First-principles data

Sc3TiPd4 [No. 139], (001) in-plane biaxial strain of -2%
functional: PET-MAD-S 1.6 (machine-learned potential)
energy relative to the unstrained cell: 4.846 meV/atom
mean in-plane stress, positive in tension: -2.187 GPa

Y2Si2O7 [No. 11], (001) in-plane biaxial strain of -1%
functional: DFT-r2SCAN
lattice constant a: 4.991 Å
lattice constant b: 7.993 Å
lattice constant c: 7.402 Å
density: 4.116 g/cm³
mean distance to the nearest neighbour: 1.724 Å
shortest distance from O to its first shell of neighbours: 1.603 Å
measured: Y2Si2O7 (P21/m): a = 5.036, b = 8.065, c = 7.327 Å (single crystal, single-crystal X-ray diffraction, on the paper's own axes); unstrained Y2Si2O7 (phase not stated): density = 4.06 g/cm³

Pb5SnTe6 [No. 12]
functional: GLLB-SC
remark: doubtful
electron effective mass: 0.15 electron masses

theta-Al2O3, +3.38% [100]/[010] shear strain
functional: DFT-PBEsol
hole mass (harmonic mean over directions): 4.248 m_e
energy relative to the unstrained cell: 4.049 meV/atom
shear stress: 4.070 GPa

RuNi2Al3 [No. 164]
functional: DFT (LDA)
calculated band gap: 0.0 eV

Pb3SeTe2 [No. 15]
functional: DFT-PBEsol
calculated smallest direct gap: 0.464 eV

ScSeO [No. 2]
functional: DFT-PBEsol
remark: without LO-TO splitting
highest zone-center phonon: 486 cm⁻¹

RbIrS2 [No. 164]
functional: DFT-PBEsol
elastic constant C13: 39.76 GPa
elastic constant C33: 118.2 GPa
elastic constant C44: 31.73 GPa
Poisson's ratio (Hill average): 0.274
longitudinal speed of sound in a polycrystal: 4.435 km/s
transverse speed of sound in a polycrystal: 2.473 km/s